DFT results

AlBiF6 (#148) was studied in r2SCAN meta-GGA, where its cell volume per atom equals 13.8 Å^3/atom. Within r2SCAN+U, Mo3Ni2O8 (#186) is found to have a cell volume per atom of 10.9 Å^3/atom. barium zirconate (BaZrO3) (#167) was studied in r2SCAN meta-GGA, where its cell volume per atom equals 14.9 Å^3/atom. When BaZrO3 (Pm-3m) is measured, the volume is 14.73 Å³/atom (diffraction). Within r2SCAN meta-GGA, Cu3Ho2RbS5 (#63) is found to have a cell volume per atom of 20.3 Å^3/atom. When it is measured, the volume is 20.47 Å³/atom (153 K, diffraction). Within r2SCAN meta-GGA, RbSc(SO4)2 (P-3m1) is found to have a cell volume per atom of 15.9 Å^3/atom. Within r2SCAN meta-GGA, BaGaLaO4 (#19) is found to have a cell volume per atom of 15.4 Å^3/atom. When it is measured, the volume is 15.42 Å³/atom (diffraction). CoSn (P6/mmm) was studied in r2SCAN meta-GGA, where its cell volume per atom equals 17.1 Å^3/atom. ZnMoF6 (R-3) was studied in r2SCAN+U, where its cell volume per atom equals 13.1 Å^3/atom. Within r2SCAN meta-GGA, Sr2Ca3P4 (P21/c) is found to have a cell volume per atom of 24.9 Å^3/atom. Bi4GeS7 (#164) was studied in r2SCAN+rVV10, where its cell volume per atom equals 25.1 Å^3/atom. Co5GaS8 (#216) was studied in r2SCAN meta-GGA, where its cell volume per atom equals 15.4 Å^3/atom. GaZr3N2 (P63/mmc) was studied in r2SCAN meta-GGA, where its cell volume per atom equals 14.7 Å^3/atom. Within r2SCAN+U, C4Ca2FeMgO12 (#2) is found to have a cell volume per atom of 10.8 Å^3/atom. Within r2SCAN+U, hematophanite-type BrFe3O8Pb4 is found to have a cell volume per atom of 15.1 Å^3/atom. Within r2SCAN+U, CaO8V4 (#8) is found to have a cell volume per atom of 11.2 Å^3/atom. Zn3CrN4 (Pmn21) was studied in r2SCAN meta-GGA, where its cell volume per atom equals 11.3 Å^3/atom.